DFT results

| Compound | Space group | System | Method | Remark | Average volume per atom [Å3/atom] | experiment |
|---|---|---|---|---|---|---|
| Zn<sub>3</sub>BeS<sub>4</sub> | P-43m, cubic | +1.6% uniaxial strain along [001] | GGA-PBEsol | - | 18.0 | - |
| W | Pm-3n | - | r²SCAN+SOC | - | 16.2 | volume 16.42 Å³/atom (diffraction) |
| Au<sub>2</sub>MgO<sub>4</sub> | I4<sub>1</sub>/a, tetragonal | - | GGA-PBEsol | - | 11.7 | - |
| Cu<sub>4</sub>Pd | I4/m, tetragonal | +1.5% uniaxial strain along [001] | r²SCAN | - | 12.2 | unstrained Cu4Pd (P42/m): volume 12.44 Å³/atom (diffraction) |
| ZrWS<sub>2</sub>Se<sub>2</sub> | P3m1, trigonal | -0.8% biaxial strain in the (0001) plane | GFN1-xTB (tight binding) | doubtful: it relaxed to a cell whose proportions differ from the given one's by over 8% | 19.8 | - |
| NiCs<sub>2</sub>F<sub>5</sub> | P4/mmm, tetragonal | -1.2% uniaxial strain along [001] | r²SCAN+rVV10 | - | 20.2 | - |
| cubic AlAs | - | +1.5% biaxial strain in the (001) plane | DFT-LDA | - | 22.7 | unstrained AlAs (F-43m): volume 22.67 Å³/atom (diffraction) |
| Al<sub>2</sub>GaP<sub>3</sub> | C222<sub>1</sub>, orthorhombic | - | GFN1-xTB (tight binding) | - | 21.8 | - |
| TiN | P6<sub>3</sub>/mmc, hexagonal | started as wurtzite | GGA-PBEsol | - | 10.9 | TiN (Fm-3m): volume 9.49 Å³/atom (diffraction) |
| TaMoN | P4/nmm | - | HSE | - | 12.2 | volume 12.34 Å³/atom (diffraction) |
| Rb2Na2MgZn3As4 | Fmm2 | at 1.5 GPa | r²SCAN | - | 23.9 | - |
| Na₂ScSbSe₄ | P2/m | - | MS0 | - | 24.5 | - |